Computed values

At the PBE level, a neutral Ni vacancy in a sheet of NiGa2S4 (28-atom cell) shows an electron work function of 5.0 eV. At the PBEsol level, the (010) surface of In5Sn in C2/m (5.1 Å film) shows an electron work function of 4.0 eV. At the PW91 level, a (111)-cut slab of Mg<sub>2</sub>Sn (≈12 Å thick, Mg → Hg substitution at the outermost Mg sites) shows an electron work function of 4.2 eV. According to PBE, a (111)-cut slab of MnPt<sub>3</sub> (≈9-Å-thick layer) has an electron work function of 5.2 eV. According to LDA, the (001) surface of AlGaP2 in Pmmn (21.6 Å film) has an electron work function of 5.1 eV. According to vdW-DF2, the (10-10) facet of TiFeS<sub>2</sub> in P-3m1, no. 164 (slab thickness = 11.6 Å) (remark: doubtful) has an electron work function of 4.8 eV. According to r2SCAN, the (10-10) facet of PtSeTe in P-3m1, no. 164 (slab thickness = 6.8 Å) has an electron work function of 5.1 eV. According to PBEsol, the (001) facet of Nb<sub>4</sub>N<sub>5</sub> in I4/m, no. 87 (slab thickness = 4.3 Å) has an electron work function of 3.5 eV. According to WC, the (11-20) facet of Ca<sub>2</sub>N in R-3m, no. 166 (slab thickness = 3.6 Å) (remark: doubtful) has an electron work function of 2.1 eV. Experiment gives Ca2N (R-3m) a work function of 3.5 eV (photoemission). According to LDA, the (101) surface of LaMn2Si2 in I4/mmm (7.4 Å film) has an electron work function of 4.6 eV. At the PBE level, a freestanding sheet of 1T-TaS<sub>2</sub> in P-3m1, no. 164 (layer count 4) shows an electron work function of 5.1 eV. In the lab, TaS2 (P-3m1) shows a work function of 5.2 eV. According to PBE, a (0001)-cut slab of Ir<sub>2</sub>Ni (film thickness ~13 Å, {111}-oriented with respect to the parent cubic axes, Rh in place of the outermost Ir) has an electron work function of 5.2 eV. At the PBE level, a (0001)-cut slab of Mg<sub>3</sub>Sn (≈10 Å thick, Mg → Cd substitution at the outermost Mg sites) shows an electron work function of 3.7 eV. At the LDA level, a freestanding sheet of 1T-TiSe<sub>2</sub> (1 ML) shows an electron work function of 5.6 eV. At the PBEsol level, the (110) facet of TiTaRu<sub>2</sub> in P4/mmm, no. 123 (slab thickness = 6.5 Å) shows an electron work function of 4.7 eV. At the rev-vdW-DF2 level, the (111) facet of Ag (slab thickness = 4.7 Å) shows an electron work function of 4.7 eV. As measured, the (111) surface of Ag (Fm-3m) has a work function of 4.6 eV (single crystal, (111) face, UPS secondary electron cutoff). At the PBEsol level, a neutral Sb antisite on the Te site (SbTe) (site 3 of 6) in a sheet of BiSb<sub>3</sub>Te<sub>6</sub> (simulation box of 20 atoms) shows an electron work function of 4.9 eV. According to PBE, the (100) facet of AuAl in P2<sub>1</sub>/m, no. 11 (slab thickness = 12.8 Å) has an electron work function of 4.3 eV. At the PBEsol level, a neutral Nb vacancy in a sheet of NbSe2 (36-atom cell) shows an electron work function of 5.5 eV. According to r2SCAN, the (100) facet of ordered NiGe<sub>0.5</sub>Si<sub>0.5</sub> in P2<sub>1</sub>, no. 4 (slab thickness = 4.6 Å) has an electron work function of 4.7 eV. According to r²SCAN+D3(BJ), the (111) facet of Au (slab thickness = 7.1 Å) has an electron work function of 5.2 eV. As measured, it has a work function of 5.6 eV (fcc, (111) face, photoyield). According to optB86b-vdW, a (001)-cut slab of Cd (≈11 Å thick, Cd → Mn substitution at the outermost Cd sites) has an electron work function of 3.8 eV. According to PBEsol, a (100)-cut slab of Ti<sub>2</sub>Mo<sub>3</sub> (film thickness ~13 Å, {211}-oriented with respect to the parent cubic axes, Nb in place of the outermost Ti) has an electron work function of 3.7 eV. At the PBEsol level, the (110) facet of MoGeSi in I4mm, no. 107 (slab thickness = 6.9 Å) shows an electron work function of 4.3 eV.